Calculated properties

Within r²SCANh, Sr4Zr3PbO12 [Im-3m] (lattice parameters set to Ba4Zr3PbO12 values) is found to have a computed band gap of 3.71 eV.
Within rev-vdW-DF2, LuCoIrGe2 [I-4m2] (+0.75% equibiaxial strain in (001)) is found to have a computed band gap of 0.00 eV.
Pd3CuIn2 [P4/mmm] was studied in r²SCAN-L, where its computed band gap equals 0.00 eV.
Measurements on LaAlO3 (perovskite) find a band gap of 5.6 eV (d-state bandgap). LaAlO3 [Imma] was studied in BEEF-vdW, where its computed band gap equals 3.89 eV.
KNa2Au3SbP [R3m] was studied in HISS, where its computed band gap equals 0.86 eV.
Measurements on MgSiN2 (Pna21) find a band gap of 5.6 eV (wurtzite-type superstructure, orthorhombic, powder, X-ray absorption and emission spectroscopy). Within M06-SX, orthorhombic MgSiN2 [Pna21] is found to have a computed band gap of 5.93 eV.
In the lab, unstrained CuAlTe2 (I-42d) shows a band gap of 2.06 eV. Within DFT-PBEsol, CuAlTe2 [I-42d] (-3% equibiaxial strain in (100)) is found to have a computed band gap of 1.18 eV.
Within HSE12s, Rh3Pd2PtO6 [C2/m] is found to have a computed band gap of 0.00 eV.